BAl2InN3P [Amm2] by r2SCAN meta-GGA => alloy formation enthalpy from the Amm2 parent compounds BAl₃N₃P and BIn₃N₃P -19.19 meV atom⁻¹
NaBeAs [P-6m2] by MACE-MPA-0 (machine-learned potential) => average volume per atom 19.1 Å^3/atom [lab value: NaBeAs (P63/mmc): volume 18.85 Å³/atom (diffraction)]
Ag₂GeTe₂S [Cmc2₁, No. 36] by HSE06 hybrid DFT => calculated band gap 0.68 eV
SrCdAsI [R-3m] by r2SCAN+rVV10 => hole effective mass m_h* harmonically averaged over directions 0.328 m0
InSCl [R3m] by r2SCAN+D3(BJ) => density ρ 3.666 g/cm3, average nearest-neighbor distance 2.383 Å, lattice parameter along the a axis 3.928 Å, mean distance between the indium site and the 4 closest atoms 2.454 Å
CuAl [P6/mmm, No. 191], cell parameters taken from NiAl by HSE06 hybrid DFT => lowest zone-center optical phonon frequency (negative if imaginary) 36.05 cm⁻¹
Cd3SeSTe [C2221] by DFT (PBEsol) => polycrystalline longitudinal sound velocity 3.577 km s⁻¹, isotropic aggregate V_S 1.660 km s⁻¹, θ_D^el 181.7 K
RbCdIrBr₄Cl₂ [C2, No. 5], (100)-plane biaxial strain: +2.4% by r2SCAN meta-GGA => lattice parameter along the a axis 6.535 Å, lattice parameter b 12.14 Å, c 7.703 Å, density ρ 4.269 g/cm3, average nearest-neighbor distance 2.560 Å, shortest bond length from Rb to its first coordination sphere 3.257 Å
hexagonal MnCoGe [P63/mmc], +2.4% biaxial strain in the (10-10) plane by HSE06 hybrid DFT => average volume per atom 13.8 Å^3/atom
BaSn₂N₂ [R3̄m, No. 166] by HSE06+D3(BJ) => calculated lowest direct bandgap 0.632 eV
Cr₃Pd₂ [Fmmm, No. 69] by r2SCAN meta-GGA => average volume per atom 12.9 Å^3/atom
NbAs₂ [C2/m, No. 12], (001)-plane biaxial strain: +1% by r2SCAN meta-GGA (remark: without LO-TO splitting) => highest-frequency Γ mode without LO–TO splitting 283 cm⁻¹ [lab value: unstrained NbAs2 (monoclinic, C2/m): highest zone-centre phonon 300 cm⁻¹ (single crystal, 10 K, polarized Raman scattering)]